Benchmark for CsCoCl3 (P63/mmc)

Volume. Calculations give 28.11 Å³/atom with GGA-PBE, 26.13 Å³/atom with r2SCAN+rVV10, 27.64 Å³/atom with r2SCAN+U, 28.46 Å³/atom with PET-OMat-S (machine-learned potential), 26.38 Å³/atom with r2SCAN+U+rVV10, 28.39 Å³/atom with MACE-MPA-0 (machine-learned potential), 25.41 Å³/atom with GGA-PBEsol and 27.21 Å³/atom with r²SCAN. Measurements give 27.09 Å³/atom (diffraction).

Curie-Weiss temperature. Calculations give -32 K with r2SCAN+U+rVV10 fit to orders and -37 K with r2SCAN+U+rVV10. In the lab it is -100 K.

Lattice constant a. Calculations give 7.249 Å with r²SCAN, 7.128 Å with GGA-PBEsol and 7.394 Å with GGA-PBE. In the lab it is 7.19 Å (hexagonal, CsNiCl3 type).

Lattice constant c. Calculations give 5.781 Å with GGA-PBEsol, 5.939 Å with GGA-PBE and 5.978 Å with r²SCAN. Experiment gives 6.032 Å (diffraction) and 6.03 Å (hexagonal, CsNiCl3 type).